AlZn2AgSe4 (I-42m) by an optimally tuned hybrid (PBE-based) → tuned share of exact exchange at short range 35.1 %, spread of the Wannier function that it's tuned on 2.53 Å²
Zr2N(310) surface (P42/mnm) by r2SCAN+rVV10 → work function 3.84 eV
Au5Pd5Er2 (C2/m) by r²SCAN → density 14.81 g/cm³, energy above competing phases 14 meV/atom, states at Fermi level 0.29 per eV per atom
MgTa2O6 (P42/mnm) by DD-r2SCANH with spin-orbit coupling → excess of the least direct gap over the band gap by DD-r2SCANH 0.04 eV
Cd3ReO6 (P21/c) by r²SCAN → net moment 0.00 μB per atom
Ir5Mg3B2 (Pbam) by r²SCAN → density 13.20 g/cm³, energy above competing phases 11 meV/atom, cohesive energy 5.80 eV/atom, states at Fermi level 0.30 per eV per atom
HgMg3Te4 (P-43m) by r²SCAN → net moment 0.00 μB per atom
NaBiGeTe3 (P3m1) by r2SCAN+rVV10 → bulk modulus 36 GPa
Hg4MgTe5 (I-4) by r2SCAN+rVV10 → density 7.06 g/cm³, energy above competing phases 11 meV/atom, cohesive energy 2.05 eV/atom
Sc5GeTe4 (I4/m) by r2SCAN+rVV10 → surface energy of the lowest termination of the easiest face 0.59 J/m²
V3MgO6 (C2/m) by r²SCAN → energy of formation -2.61 eV per atom
CuNa2O2 (Immm) by r²SCAN → calculated least direct gap 1.27 eV
Lu4Ba3O9 (R3) by HSE → calculated band gap 5.00 eV [experiment: band gap 5.64 eV (powder, diffuse reflectance)]
AgPS (Pbcn) by HSE → calculated band gap 1.76 eV
Sc2Ba2O5 (Pbam) by r²SCAN → volume 15.6 Å³ per atom
Sc16O15(10-14) surface (R-3m) by r²SCAN (remark: on the ScO side of (10−14), with the saddle 0.54 eV below the gas) → barrier to splitting gaseous NH3 in r2SCAN 0.00 eV
huntite-type terbium aluminum borate by r²SCAN → volume 9.0 Å³ per atom [experiment: volume 9.06 Å³/atom (100 K, diffraction)]
CoFe2Mn6 (P21/m) by r²SCAN → bulk modulus 99 GPa
Co4FeMn3 (P4/mmm) by OFR2 → net moment 2.12 μB per atom
Al8Ge (I4/mmm) by revTPSS → energy of formation 0.02 eV per atom
BiNi2S (Fmm2) by r2SCAN+rVV10 (remark: with most of the surface rearranged) → mean surface energy of the equilibrium shape 0.68 J/m², share of the equilibrium shape on its main form of face 25 %, flatness of the equilibrium shape 1.132, elongation of the equilibrium shape 1.01, sphericity of the equilibrium shape 0.93, formation energy of a 5 nm particle -0.143 eV per atom
Ti4CO (R-3m) by r²SCAN → energy of formation -1.25 eV per atom
BiAgRb2F6 (Fm-3m) by optB86b-vdW → density 4.99 g/cm³, energy above competing phases 69 meV/atom
MgLaSi (I4/mmm) by r²SCAN → volume 24.9 Å³ per atom
Al4BaSb2O12(100) surface (I4/m) by r²SCAN → surface energy 1.43 J/m²
SnHg2Li5 (I4/mmm) by r2SCAN+rVV10 → shear modulus 24 GPa, Young's modulus 58 GPa
double perovskite TaScCa2O6(11-3) surface by r²SCAN → surface energy 1.43 J/m²
GaNi3Mn (Amm2) by r²SCAN → largest atomic moment 3.58 μB, magnetisation 0.94 T, size of the spin polarisation at Fermi level 2 %, lead of parallel spins over the best other order 4 meV per magnetic atom
Ca3MgTe4 (Cmmm) by r2SCAN+rVV10 → volume 30.5 Å³ per atom
LaBa2O3 (Immm), nitrogen in an interstitial position by r²SCAN → volume that one added N atom takes up 31.6 Å³, change of the cell's net moment with one N atom added 0.00 μB
AlRh6Ti5 (Immm) by DFT-LDA → bulk modulus 226 GPa
scandium tellurate(211) surface (P42/mnm) by r²SCAN → surface energy 1.46 J/m²